DFT results

Within DFT (r2SCAN), cubic ordered Mo$_{0.25}$W$_{0.75}$O$_2$ (space group Pm$\bar{3}$m, cubic) is found to have a computed band gap of 0.9 eV. Within DFT (r2SCAN), tetragonal Sr$_4$Sb$_2$O (space group I4mm, tetragonal) (+1.2% biaxial strain in the (001) plane) is found to have a lattice parameter along the a axis of 5.034 angstrom, a lattice constant c of 17.19 angstrom, a calculated density of 4.650 g cm⁻³, a mean distance to the closest neighbouring atom of 2.859 angstrom, a minimum first-shell distance around Sr of 2.517 angstrom and a longest Sr bond length in the first coordination shell of 3.836 angstrom. Within PET-OMAD-S (machine-learned potential), Mg2SiO4 (space group P-3m1) (+1% biaxial strain in the (0001) plane) is found to have a volume per atom of 11 Å^3/atom. Experiment gives unstrained Mg2SiO4 (Pnma) a volume of 10.33 Å³/atom (298 K, diffraction). Within HSE12s+SOC, rhombohedral Zr$_3$Si$_4$C$_7$ (space group R3m, rhombohedral) is found to have an average electron effective mass of 0.57 mₑ. RbBaHgSb (space group F-43m) was studied in DFT-PBEsol (remark: without LO-TO splitting), where its top zone-centre optical mode equals 98 cm⁻¹. trigonal CaMg$_7$O$_8$ (space group P3m1, trigonal) was studied in DFT (r2SCAN), where its average electron effective mass equals 0.37 mₑ. Within BEEF-vdW, tetragonal Y$_4$NbV$_3$Si$_4$ (space group I$\bar{4}$2m, tetragonal) is found to have a DOS near E$_F$ (about ±0.4 eV) of 0.845 states/eV per atom, a spin polarisation near the Fermi level of 3.14 % and a max. atomic spin moment m$_s$ of 0.103 μB. Within DFT (r2SCAN), half-Heusler ScPtBi (remark: without LO-TO splitting) is found to have a top zone-centre optical mode of 202 cm⁻¹. Within PET-OMat-S (machine-learned potential), tetragonal FeIr$_3$ (space group P4/mmm, tetragonal) is found to have a volume per atom of 14 Å^3/atom. antifluorite Li2Te (space group Fm-3m) was studied in DFT-PBEsol (remark: without LO-TO splitting), where its top zone-centre optical mode equals 305 cm⁻¹. Within r²SCANh, tetragonal ZnCd$_2$HgS$_4$ (space group P$\bar{4}$2m, tetragonal) is found to have a volume per atom of 24 Å^3/atom. C2H2O4 (space group P21/c) (at 3 GPa) was studied in DD-PBE0, where its computed band gap equals 7.0 eV. Within N12-SX, tetragonal K$_2$ScCl$_5$ (space group P4/mmm, tetragonal) is found to have a computed band gap of 4.8 eV. Within RPA@r²SCAN, kesterite Cu2CdGeS4 (space group I-4) is found to have a formation energy of -0.6 eV atom⁻¹. Within DFT (LDA), rhombohedral Ca$_3$Al$_2$Se$_6$ (space group R3, rhombohedral) is found to have a formation energy of -1.4 eV atom⁻¹. trigonal CdPbTeO$_6$ (space group P312, trigonal) (on the lattice of CdSnTeO6) was studied in hybrid DFT (HSE06) (remark: without LO-TO splitting), where its top zone-centre optical mode equals 721 cm⁻¹.